Computed values

DFT-r2SCAN run on cuprous telluride (#194) (remark: without LO-TO splitting) finished: highest-frequency Γ mode without LO–TO splitting = 217 cm⁻¹
optB88-vdW run on Rb2SrCdCl6 (Fm-3m) (remark: without LO-TO splitting) finished: highest-frequency Γ mode without LO–TO splitting = 293 cm⁻¹
DFT-PBEsol run on Al3B2As5 (Imm2), on the lattice of Ga3B2As5 (remark: without LO-TO splitting) finished: highest-frequency Γ mode without LO–TO splitting = 613 cm⁻¹
DFT-PBEsol run on BaNiSn3 (#107), +1% biaxial strain in the (001) plane (remark: without LO-TO splitting) finished: highest-frequency Γ mode without LO–TO splitting = 203 cm⁻¹
MACE-MPA-0 (machine-learned potential) run on NbRu5 (#65) (remark: without LO-TO splitting) finished: highest-frequency Γ mode without LO–TO splitting = 195 cm⁻¹
MACE-MPA-0 (machine-learned potential) run on TiAuAl (#187) (remark: without LO-TO splitting) finished: highest-frequency Γ mode without LO–TO splitting = 314 cm⁻¹
DFT-r2SCAN run on B3 magnesia (remark: without LO-TO splitting) finished: highest-frequency Γ mode without LO–TO splitting = 509 cm⁻¹; vs measured: MgO (rocksalt, Fm-3m): highest zone-centre phonon 396 cm⁻¹ (single crystal, 300 K, infrared spectroscopic ellipsometry)
DFT-r2SCAN run on Mg3Ti2 (#166) (remark: without LO-TO splitting) finished: highest-frequency Γ mode without LO–TO splitting = 305 cm⁻¹
DFT-HSE06 run on dinickel germanide (#194), +0.5% biaxial strain in the (11-20) plane (remark: without LO-TO splitting) finished: highest-frequency Γ mode without LO–TO splitting = 299 cm⁻¹
PET-MAD-S 1.6 (machine-learned potential) run on Zr8CuRuRh2 (#139) (remark: without LO-TO splitting) finished: highest-frequency Γ mode without LO–TO splitting = 223 cm⁻¹
DFT-r2SCAN run on Pb2SnGeAs4 (I-4) (remark: without LO-TO splitting) finished: highest-frequency Γ mode without LO–TO splitting = 253 cm⁻¹
DFT-PBEsol run on MgInBr2Cl (#123), +2% uniaxial strain along [110] (remark: without LO-TO splitting) finished: highest-frequency Γ mode without LO–TO splitting = 348 cm⁻¹